Formula; Space group; Case; expt.; Method; Theoretical minimum vertical band gap [eV]
ZrRb₂Cl₄Br₂; I4/m, #87; -; ZrRb2Cl4Br2 (alloy, Fm-3m): optical gap = 3.78 eV (optical band gap); DFT-HSE06; 4.592
ZnLiNaSe₂; C2/m, #12; (0 1 0) surface plane, 8.1 Å thick film; -; DFT-HSE06; 2.799
GaZn₂AgO₄; I4̄2m, #121; (1 0 0) surface plane, 12.0 Å thick film; -; DFT-HSE06; 1.850
Ba₂Se₃; I4₁md, #109; (1 1 0) surface plane, 8.6 Å thick film; -; DFT-HSE06; 2.476
Pb3Sn2Se5; R-3m; (11-20) surface, 4.3 Å film; -; DFT-HSE06; 1.867
CdO (cadmium monoxide); P6₃/m, #176; (101̄0) surface plane, 4.9 Å thick film; bulk CdO (cubic, Fm-3m): smallest direct gap = 2.27 eV; DFT-HSE06; 0.684
Al₅PAsSb₃; Imm2, #44; -; -; r2SCAN+D3(BJ); 1.291
ScTaO₄ (scandium orthotantalate); P2/m, #10; isolated sheet, 3-layer stack; -; HISS+SOC; 5.875